Simulation summary

compound; space group; method; remark; result; observed
γ-CuBr; F-43m; HSE06; -; "theoretical direct band gap 2.22 eV; theoretical band gap with SOC 2.16 eV"; band gap = 2.94 eV (cubic, 300 K, direct), band gap = 2.91 eV (γ, 298 K, direct)
Y2Ba2O5; C2/m; r²SCANh; -; "theoretical direct band gap 4.30 eV; mass density 5.68 g/cm^3; energy relative to the most stable decomposition products 58 meV/atom"; -
Cr2SiO8; P-3; HSE06; -; theoretical direct band gap 3.61 eV; -
α-Ga4GeO8; -; HSE06; -; theoretical direct band gap 4.27 eV; -
C40 CrSi2; P6222; r²SCANh; -; "theoretical direct band gap 1.48 eV; mass density 5.24 g/cm^3; energy relative to the most stable decomposition products 34 meV/atom"; smallest direct gap = 0.67 eV (optical absorption), density = 4910 kg/m³, or 4.91 g/cm³ (C40)
Ga2CaO4; Pna21; HSE06; -; "theoretical direct band gap 4.86 eV; theoretical band gap with SOC 4.85 eV; mass density 4.39 g/cm^3; energy relative to the most stable decomposition products 1 meV/atom"; -
SnHgAg2Te3S; Cm; HSE06; -; theoretical direct band gap 0.53 eV; -
Rh2CaO4; Pnma; HSE06; -; theoretical direct band gap 2.80 eV; -
wolframite-type MoNiO4; -; HSE06; -; "theoretical direct band gap 3.50 eV; mass density 5.73 g/cm^3; energy relative to the most stable decomposition products 27 meV/atom"; band gap = 1.7 eV (polycrystal, 295 K, optical reflectance edge)
GaMgSrLiS4; I-4; HSE06; -; theoretical direct band gap 4.35 eV; -
Na2Sm2Ti3O10; I4/mmm; r2SCAN; 4f levels left out; theoretical direct band gap 2.85 eV; -
Ba2GeTe2Se2; P21/m; r²SCANh; -; "theoretical direct band gap 1.75 eV; theoretical band gap with SOC 1.62 eV; mass density 5.20 g/cm^3; energy relative to the most stable decomposition products -11 meV/atom"; -